Calculated properties

compound	symmetry	system	method	remark	V/N [Å³ per atom]	expt.
C23H11F5Te2S2	P-1	-	r2SCAN+D3(BJ)	-	12.3	-
AuCuO	P21/m	-	HSE06	-	15.4	-
ZrTaCSn	P63mc	-	MACE-MPA-0 (machine-learned potential)	-	16.9	-
La4InGa3O12	P-1	-	r2SCAN	-	12.4	-
Ba6Bi3N2	I4/mmm	+1% uniaxial strain along [110]	HSE06	doubtful: it relaxed to a cell whose proportions differ from the given one's by over 8%	37.8	-
POCl3	Pmn21	at 4.5 GPa	MACE-MPA-0+D3(BJ) (machine-learned potential)	-	22.0	-
Cu3AgZn2Si2Se8	C2	-	PBEsol	-	21.5	-
C14H12O8S4	P-1	-2% biaxial strain in the (001) plane	PET-OMat-S+D3(BJ) (machine-learned potential)	-	10.9	unstrained C14H12O8S4 (P-1): volume 11.43 Å³/atom (100 K, diffraction)
NbW2MoS8	P3m1	-2.4% uniaxial strain along [1-100]	rVV10	-	18.7	-
Co	Fm-3m	-	PET-OMat-S (machine-learned potential)	-	10.9	volume 11.17 Å³/atom (diffraction)
MoPO4	Cmcm	at 15 GPa	PBEsol	not the ground state	10.2	-
In4NAsSb2	P3m1	-	r2SCAN	-	28.2	-
C8H8N2O2	C2/c	at 1.5 GPa	HSE06+D3(BJ)	-	8.4	C8H8N2O2 (C2/c) at ambient pressure: volume 9.38 Å³/atom (133 K, diffraction)
Sn2GeZnO4	Pm	-	r2SCAN+rVV10	-	16.9	-
Ga3B5N6Sb2	Pm	at 2.5 GPa	PBEsol	-	12.0	-
Zr4ZnC2Bi	P-6m2	-	MACE-MPA-0 (machine-learned potential)	-	18.0	-
La5Cd2Sn	I4/mcm	-	r2SCAN	-	32.4	-
MoCo4Al5	P4/mmm	-	PBEsol	-	12.0	-
CaPdSn2	Cmcm	at 6 GPa	PBEsol	-	21.0	-
CuAgAl2Te4	C2	-	r2SCAN	-	29.0	-
NbAg3	P4/nmm	-1.5% uniaxial strain along [001]	r2SCAN+rVV10	-	17.2	-
CuAuLi8	I41/a	+0.5% biaxial strain in the (001) plane	r2SCAN	-	16.0	-
CSe2 (carbon diselenide)	Pnma	-	rVV10	-	28.2	-
BiGaTeO6	P312	-	LDA	-	12.5	-
Mo3IrPtAl3	P3	P3 order with 50% unlike pairs	PBEsol	-	14.8	-
MgHfN2	P3m1	-	LDA	-	12.0	-
La2GaTe	P4/mmm	-	PBEsol	-	31.3	-
Au2CuGe4	R-3m	-	PBEsol	-	18.4	-
Sc6In2N	Fm-3m	+3% biaxial strain in the (111) plane	PBEsol	-	20.5	-
LiInGeS4	I-4	-	r2SCAN	-	23.9	-
ZnTe	P63/mmc	at 6 GPa	vdW-DF-C09	-	25.8	ZnTe (F-43m) at ambient pressure: volume 28.08 Å³/atom (diffraction)
Pt2B	Pnnm	-	PET-OMat-S (machine-learned potential)	-	13.3	-